AuKSe₂ [P4/mbm], -1% biaxial strain in the (100) plane by GGA-PBEsol (remark: doubtful) -> ε(0) 11
Ba5Sb2OTe [P4/mmm] by TASK -> average electron effective mass 0.31 m_0
ZrMo2S8 [P-3m1] by r2SCAN+D3(BJ) -> harmonic average of the effective mass of holes over crystal directions 0.715 m_0
SnMg₂GeN₄ [Pmn2₁], -0.5% uniaxial strain along [100] by DD-RSH-CAM -> computed E_gap 3.3 eV
WScMg₂S₅O [P1] by r²SCAN -> computed E_gap 0.0 eV
CdI2-type vanadium(II) iodide, +3% uniaxial strain along [1-100], other dimensions held by HSE06+D3 -> largest on-site spin moment 2.704 Bohr magnetons, energy difference ΔE with respect to the unstrained lattice 5.617 meV atom⁻¹, applied uniaxial stress (σ > 0 for tension) 1.630 GPa
2H-CuAlO2 [P63/mmc], -0.8% biaxial strain in the (10-10) plane by r²SCAN -> energy difference ΔE with respect to the unstrained lattice 2.034 meV atom⁻¹, average in-plane normal stress (+ tensile, − compressive) -4.177 GPa
V₆C₃N [R3] by PBEsol+DMFT -> largest long-lived d-shell local moment in the paramagnetic state 0.164 Bohr magnetons, maximum instantaneous local moment of a d shell 1.790 Bohr magnetons, quasiparticle mass enhancement 1.269
MoW₂V₂Ta [Amm2] by PET-OMAD-S (machine-learned potential) (remark: without LO-TO splitting) -> highest optical phonon frequency at Γ 291 cm-1
InPdTiLi [F4̄3m] by PET-OMAD-S (machine-learned potential) -> G_VRH 44.81 GPa, aggregate Young's modulus Y (VRH) 118.4 GPa, C11 139.2 GPa, C12 95.69 GPa, C44 72.33 GPa, polycrystalline Poisson's ratio ν (Hill average) 0.321
TiLiTe₂ [P3̄m1] by HSE -> heat of formation -1.0 eV per atom
PtO2 [P63mc], +2% biaxial strain in the (0001) plane, other dimensions held by evGW@r2SCAN -> computed E_gap 2.9 eV [expt.: PtO2 (P-3m1): band gap = 1.8 eV (nanostructure, quoted from Jin et al.)]